Computed values

DFT-HSE06 run on cubic TiNbMoCu (space group #216), +1% biaxial strain in the (001) plane finished: V/N = 16 A^3/atom
vdW-DF2 run on monoclinic Ba4AgAs (space group #10) finished: V/N = 50 A^3/atom
DFT-PBEsol run on Sn2Ge9Pb (space group P3m1) finished: V/N = 26 A^3/atom
TM run on tetragonal AgInSn2 (space group #123) finished: V/N = 23 A^3/atom
MS-PBEl run on rhombohedral YSc2N (space group #166) finished: V/N = 20 A^3/atom
DFT (LDA) run on cubic In4BiSb3 (space group #215) finished: V/N = 34 A^3/atom
DFT-PBEsol run on tetragonal Sr3PbSe4 (space group #123) finished: V/N = 29 A^3/atom
r²SCAN-L run on 3R-CuCNS finished: V/N = 17 A^3/atom [experimental value: CuCNS (Pbca): volume 16.53 Å³/atom (diffraction)]
DFT (LDA) run on cubic NO2 (space group Im-3) finished: V/N = 11 A^3/atom [experimental value: volume 12.94 Å³/atom (100 K, diffraction)]
DFT-PBEsol run on rock-salt InAs (space group Fm-3m), -1% biaxial strain in the (001) plane finished: V/N = 22 A^3/atom [experimental value: unstrained InAs (F-43m): volume 27.79 Å³/atom (diffraction)]
AM05 run on δ-Pd2Al3 (space group #164) finished: V/N = 16 A^3/atom
HSE03+SOC run on hexagonal LaCu2Ag3 (space group #191) finished: V/N = 20 A^3/atom